At the r²SCAN level, monoclinic NaVMoO6 (sodium vanadium molybdenum oxide) [Cm] shows a magnetization M of 0.00 Bohr magnetons per atom. At the r2SCAN+rVV10 level, PbLaCuS3 [Cmcm] shows a mean atomic volume of 23.2 Å^3/atom. According to r2SCAN+rVV10, orthorhombic Cs2Te2 (cesium telluride) [Immm] has a formation energy from the elements of -1.03 eV atom⁻¹. According to r²SCAN, Nb2AuZn3 [R-3m] has a formation energy from the elements of -0.19 eV atom⁻¹. At the r2SCAN+rVV10 level, WO2I2·H2O [Pmn21] shows a crystallographic density D_x of 5.46 g/cm3 and an atomisation energy per atom of 4.27 eV atom⁻¹. According to r2SCAN, of the electrons alone, at long wavelengths, trigonal NaSnBr3 (sodium tin bromide) [P31c] has a double refraction of 0.042 and an index of refraction (n) of 2.113. According to anisotropic Eliashberg theory in PBEsol, hexagonal AuTaS2 (gold tantalum sulfide) [P-6m2] has an anisotropic Eliashberg T_c of 0.0 K. At the r2SCAN+rVV10 level, Na3SnSb2 [Cmmm] shows a smallest principal value of ħω_p of 3.79 eV, a solar absorptivity of a planar surface of 26 %, a plasmonic quality factor −ε_1/ε_2 at 633 nm of 5.47 and a spectral reflectance at 633 nm of 66 %. At the r²SCAN level, tetragonal ZnBe2N2 (zinc beryllium nitride) [I4/mmm] shows a formation energy from the elements of -0.80 eV atom⁻¹. At the r²SCAN level, tetragonal YAsSe [P4/nmm] shows a mean atomic volume of 22.3 Å^3/atom. According to a calculation of effective masses (r2SCAN on HSE06's structure, without spin-orbit coupling), Ba2LuTaO6 [Fm-3m] has a hole effective mass in the lightest direction of 1.82 m_e, a hole effective mass in the heaviest direction of 1.82 m_e, a VB1–VB2 splitting at the VBM of 0.01 eV, a minimum interband spacing to the next-higher band over near-edge electron states of 0.00 eV and a smallest separation ΔE_min to the next band for near-edge hole states of 0.00 eV. As measured, BaGe2 (I41/amd) has a volume of 27.76 Å³/atom (diffraction). At the PBE level, ThSi2-type BaGe2 [I4_1/amd] shows a mean atomic volume of 28.7 Å^3/atom. At the r2SCAN, for the best-conducting or the mean polarisation level, hexagonal Pd-Tl compound PdTl [P6_3/mmc] shows a first plasmon energy E_p (best-conducting or mean polarisation) of 8.32 eV. At the r²SCAN level, triclinic K8Cr4UO18(NO3)2 [P-1] shows a magnetization M of 0.00 Bohr magnetons per atom. According to r2SCAN+rVV10, cubic Cs2CdSnF6 (cesium cadmium tin fluoride) [Fm-3m] has a formation energy from the elements of -2.70 eV atom⁻¹. At the r²SCAN level, BaBe2S3 [Cmcm] shows a magnetization M of 0.00 Bohr magnetons per atom. According to r²SCAN, trigonal LiLuMgN2 (lithium lutetium magnesium nitride) [P3m1] (temperature: 300) has a largest principal value of the r2SCAN BTE lattice thermal conductivity tensor at 300 K of 12.75 W/(m·K), an isotopically pure average lattice thermal conductivity at 300 K (r2SCAN, BTE) of 11.20 W/(m·K), a 4ph scattering rate Γ_4ph normalised by the total rate for heat-carrying modes at 300 K (BTE with r2SCAN force constants) of 6 % and a cutoff MFP giving half of the total lattice thermal conductivity at 300 K by the BTE with the r2SCAN meta-GGA of 67.3 nm. At the r2SCAN+rVV10 level, orthorhombic ZnGa2GeN4 [Pmn2_1] shows a magnetization M of 0.00 Bohr magnetons per atom. According to r²SCAN, tetragonal MgIn2S4 (magnesium indium sulfide) [P4_122] has a computed E_P at the smallest direct gap of 0.93 eV and a computed absorption onset offset E_onset − E_g of 0.24 eV. According to r2SCAN+rVV10, monoclinic ordered Hf0.5Zr0.5Br2Cl [C2/m] has a magnetization M of 0.01 Bohr magnetons per atom. According to r2SCAN+rVV10, hexagonal Na-Sr-Pb compound Na2SrPb [P6_3/mmc] has a formation energy from the elements of -0.33 eV atom⁻¹. At the r²SCAN level, rhombohedral PtSnSe (platinum tin selenide) [R3] shows an ε_inf of 20.71, a frequency of the lowest Γ-point optical mode of 82 1/cm and a highest zone-centre vibrational frequency including the LO shift of 218 1/cm. At the r2SCAN+rVV10 with independent particles and G0W0's gap, where absorption reaches 1 per μm level, hexagonal ordered Cs0.5K2Li0.5Sb [P6_3/mmc] (gap: G0W0, wavelength: 589, thickness: 50) shows a photon energy at which the absorption coefficient reaches 1 μm⁻¹ of 1.79 eV. At the an independent-particle absorption spectrum (r2SCAN+rVV10, shifted to HSE06's gap) level, monoclinic Cs2Ag3I7 (cesium silver iodide) [Pm] shows a double refraction for 589 nm light of 2.964, a n(589 nm) of 3.30 and a computed absorption onset offset E_onset − E_g of 0.30 eV.